First-principles data

Task: estimate the DFT (r2SCAN) result for Rb2Au2SeS5 in C2.
Answer: hole effective mass (harmonic mean over directions) 1.455 m0

Task: estimate the optB86b-vdW result for C₁₂H₁₁Cl₃CoN₆ in P-1.
Answer: total magnetic moment per atom 0.09 μB per atom

Task: estimate the DFT (r2SCAN) result for CdGe₃Se₂Te₂ in R3m.
Answer: ΔEf -0.18 eV atom⁻¹

Q: What does rVV10 give for Sr₂CdZnO₂S₂ in P3m1?
A: The ΔEf is -1.93 eV atom⁻¹.

Q: What does hybrid DFT (HSE06) give for InAl₂N₂Sb in P3m1?
A: The average DOS within approximately ±0.2 eV of the Fermi level is 0.151 states/eV per atom.

Task: estimate the PET-MAD-S 1.6 (machine-learned potential) result for FrKLuAgCl₆ in F-43m.
Answer: ΔEf -2.11 eV atom⁻¹

Q: What does SevenNet-0 (machine-learned potential) give for Ti₃Nb₃Ge₂Si in P-62m?
A: The Voigt–Reuss–Hill shear modulus is 32.09 GPa, the Young's modulus E in the Hill approximation is 89.60 GPa, the elastic constant C11 is 197.1 GPa, the elastic constant C12 is 116.4 GPa, the elastic constant C13 is 126.1 GPa and the elastic constant C33 is 163.9 GPa.

Q: What does SevenNet-0 (machine-learned potential) give for L21 TiCo₂Al ([001] axis strained uniaxially by +2%)?
A: The volume is 12.4 Å³/atom.

Task: estimate the r2SCAN+D3(BJ) result for P₄SeO₇ in P-1 (under an applied pressure of 8 GPa).
Answer: average electron effective mass 0.78 m0

Q: What does hybrid DFT (HSE06) give for LiSb₃O₄Br₂ in Amm2 (in the unit cell of LiSb₃O₄Cl₂)?
A: The calculated electronic band gap is 2.43 eV.

Q: What does DFT (PBEsol) give for SnO₂ in I-42d (remark: without LO-TO splitting)?
A: The highest Γ-point phonon frequency is 787 cm^-1.
Experimentally, SnO2 (rutile, P42/mnm) has a highest zone-centre phonon of 776 cm⁻¹ (B2g Raman).

Task: estimate the MACE-MPA-0+D3(BJ) (machine-learned potential) result for Cs3Cu2I in P4/mmm (on the lattice of Cs3Au2I).
Answer: Voigt–Reuss–Hill shear modulus 5.94 GPa, Young's modulus E in the Hill approximation 15.05 GPa, elastic constant C11 22.00 GPa, elastic constant C12 5.51 GPa, elastic constant C13 6.39 GPa and elastic constant C33 16.71 GPa

Q: What does DFT (r2SCAN) give for Ca₂TiRh₃ in R-3m ((11-20) plane strained biaxially by +2.4%)?
A: The volume is 18.8 Å³/atom.

Task: estimate the hybrid DFT (HSE06) result for BiAs₃Se₆ in P2₁/m ((001) plane strained biaxially by -1.5%).
Answer: calculated electronic band gap 0.98 eV

Q: What does DFT (r2SCAN) give for GeC in P21/m (at 2.5 GPa)?
A: The cell parameter a is 4.485 Å, the unit cell dimension b is 3.037 Å, the c is 6.960 Å, the crystal density is 5.936 g/cc, the average nearest-neighbor distance is 1.770 Å and the first-shell ⟨d⟩ at the Ge site is 2.013 Å.

Task: estimate the DFT (r2SCAN) result for Y2Cu3RhB4C2 in C222.
Answer: average DOS within approximately ±0.4 eV of the Fermi level 0.356 states/eV per atom

Task: estimate the HSE12s result for Rh₇Ag in Fm-3m.
Answer: average DOS within approximately ±0.2 eV of the Fermi level 0.865 states/eV per atom, Voigt–Reuss–Hill shear modulus 122.0 GPa, Young's modulus E in the Hill approximation 316.1 GPa, elastic constant C11 371.0 GPa, elastic constant C12 201.6 GPa and elastic constant C44 155.7 GPa

Q: What does DFT (r2SCAN) give for CaSiF₆ in R-3?
A: The calculated electronic band gap is 8.74 eV.

Task: estimate the DFT (r2SCAN) result for Sr₂CoO₃H in Immm.
Answer: total magnetic moment per atom 0.16 μB per atom

Q: What does PET-OMat-S (machine-learned potential) give for HgPbZn₂S₃Se in Cm?
A: The volume is 27.0 Å³/atom.

Task: estimate the SG4 result for LiZrNiIn in P4/nmm.
Answer: average DOS within approximately ±0.4 eV of the Fermi level 0.582 states/eV per atom and ΔE relative to the F-43m configuration 211.2 meV/atom

Q: What does hybrid DFT (HSE06) give for Na2ZnSnSe4 in Fmm2?
A: The crystal density is 4.677 g/cc, the average nearest-neighbor distance is 2.672 Å, the cell parameter a is 10.84 Å, the unit cell dimension b is 10.87 Å and the c is 19.75 Å.

Q: What does hybrid DFT (HSE06) give for Pd₃Sn in Fm-3m?
A: The volume is 16.1 Å³/atom.
As measured, Pd3Sn (Pm-3m) has a volume of 15.61 Å³/atom (diffraction).

Q: What does DFT (PBEsol) give for CuInSi2O6 in R3 (remark: doubtful: the gap is so narrow that the bands may be inverted)?
A: The average electron effective mass is 0.35 m0.

Task: estimate the rev-vdW-DF2 result for Rh₂GeAs in Pmc2₁.
Answer: average DOS within approximately ±0.2 eV of the Fermi level 0.194 states/eV per atom

Q: What does MACE-MPA-0+D3(BJ) (machine-learned potential) give for HgMg₄Se₂Te₃ in R3m ([11-20] axis strained uniaxially by +0.8%)?
A: The strain energy is 0.231 meV/atom and the uniaxial tensile stress (negative in compression) is 0.301 GPa.

Task: estimate the DFT (PBEsol) result for YbFeIn₂ in Cmcm.
Answer: volume 20.7 Å³/atom

Task: estimate the DFT (PBEsol) result for rock-salt SnSe.
Answer: volume 26.3 Å³/atom
In the lab, it shows a volume of 27.27 Å³/atom (diffraction).

Task: estimate the MACE-MPA-0 (machine-learned potential) result for Ba5TaSb3O15 in P3m1.
Answer: B0 107 GPa

Task: estimate the DFT (PBEsol) result for Sb₆AlN₃As₄ in R3m.
Answer: crystal density 6.319 g/cc, average nearest-neighbor distance 2.450 Å, cell parameter a 3.674 Å, c 74.15 Å and first-shell ⟨d⟩ at the Sb site 2.818 Å

Task: estimate the hybrid DFT (HSE06) result for Y₂Pd₃ZnSi₄ in P-4m2 ((001) plane strained biaxially by -2%).
Answer: calculated electronic band gap 0.00 eV

Q: What does vdW-DF2 give for CsOsBr₆ in R-3m?
A: The ΔEf is -0.90 eV atom⁻¹.